Computed values

## La2Sn2O7 pyrochlore
r²SCAN+rVV10 results
theoretical density: 6.80 g/cm^3
decomposition energy (negative if stable): -120 meV atom⁻¹
E_coh: 6.10 eV atom⁻¹

## CsCl-type LiAg (space group Pm-3m)
the RPA on the volume (on r²SCAN's orbitals) results
RPA atomic volume: 15.48 Å³/atom
experiment: volume = 15.90 Å³/atom (diffraction)

## Bi2WO6 (space group #12), (20-1) surface plane
band alignment in G0W0 (on r²SCAN's bands) results
quasiparticle ionisation energy (IE) from G_0W_0: 7.73 eV
depth of the G0W0 conduction band minimum below the vacuum level at the most stable surface: 4.46 eV

## SrNi4P3 (space group #123)
r²SCAN results
theoretical density: 5.76 g/cm^3
decomposition energy (negative if stable): 38 meV atom⁻¹
E_coh: 4.55 eV atom⁻¹
electronic DOS g(EF): 0.60 per eV per atom